| formula | space group | case | expt. | method | remark | result |
|---|---|---|---|---|---|---|
| Ta$_{3}$Mo$_{2}$C$_{5}$ | C2/m, #12 | Nb$_\text{Ta}$ center (site 1 of 2), site fraction 1/9 | - | PET-MAD-S 1.6 (machine-learned potential) | doubtful: the cells may differ in a second way, such as a distortion that only some of them made, so their differences needn't come from the stated change | substitution energy -0.1 eV |
| Nb4W2TaMo3 | Amm2 | - | - | DFT-r2SCAN | - | ΔH$_{f}$ -0.1 eV per atom |
| In$_{2}$Al$_{3}$P$_{2}$As$_{3}$ | R3m, #160 | - | - | PET-OMAD-S (machine-learned potential) | - | minimum optical phonon frequency ω$_{min}$ at the Γ point (imaginary modes negative) 38.68 1/cm |
| 2H-WS2 | P63/mmc | - | WS2 (single layer, P63/mmc): hole mass = 0.39 m_e (monolayer, film, 300 K, parabolic fit of ARPES bands) | DFT-r2SCAN | - | orientationally averaged effective hole mass (harmonic average) 0.654 m0 |
| ThBi$_{2}$ | P4/nmm, #129 | (100) slab, 11.3 Å thick layer | - | DFT-r2SCAN | - | near-Fermi-level density of states (DOS, window half-width ≈ 0.2 eV) 0.500 states/eV per atom |
| InGa$_{3}$N$_{2}$As$_{2}$ | Amm2, #38 | neutral V$_\text{Ga}$ center (site 1 of 2), 32-atom host supercell | - | DFT (LDA) | - | largest displacement magnitude among host-lattice atoms 0.429 Å |
| FeNi2O4 | Fd-3m | - | - | DFT-PBE | doubtful | ΔH$_{f}$ -0.9 eV per atom |
| stannite Cu$_{2}$HgSnS$_{4}$ | - | Bi$_\text{Sn}$ center, site fraction 1/4 | - | DFT-PBE | doubtful: the moment doesn't fit the electron count, so bands are partly filled on this k-mesh | net magnetic moment of the simulation cell (spin only) 0.501 μB; largest local spin magnetic moment μ$_{spin}$ 0.040 μB |
| Ba2TiNbO6 | P4/mmm | - | - | DFT-PBEsol | - | near-Fermi-level density of states (DOS, window half-width ≈ 0.4 eV) 0.200 states/eV per atom |
| In$_{3}$AsSb$_{2}$ | Imm2, #44 | (100) slab, 9.2 Å thick layer | - | HSE03 | - | calculated minimum direct energy gap 1.155 eV |
| TiSiO4 | Cmmm | - | - | DFT-r2SCAN | doubtful: it includes the strain energy of another functional's geometry | ΔH$_{f}$ -3.1 eV per atom |
| In$_{3}$P$_{2}$Sb | P3m1, #156 | (11$\bar{2}$0) slab, 4.4 Å thick layer | - | DFT (LDA) | - | calculated minimum direct energy gap 1.634 eV |
| CdI$_{2}$ | R3m, #160 | nanosheet, number of layers: 3 | bulk CdI2 (phase not stated): band gap = 3.5 eV | DFT (LDA) | - | calculated VBM–CBM gap 2.1 eV |
| Li$_{2}$Ag$_{2}$Cl$_{3}$Br | R3m, #160 | - | - | DFT-PBEsol | - | electron band mass 0.34 m0 |
| Sc$_{3}$C$_{2}$F | P$\bar{3}$m1, #164 | (11$\bar{2}$0) slab, 8.3 Å thick layer | - | DFT-HSE06 | - | electron affinity χ 2.4 eV |
| GaAl2As3 | Immm | - | - | DFT-PBEsol | - | ΔH$_{f}$ -0.2 eV per atom |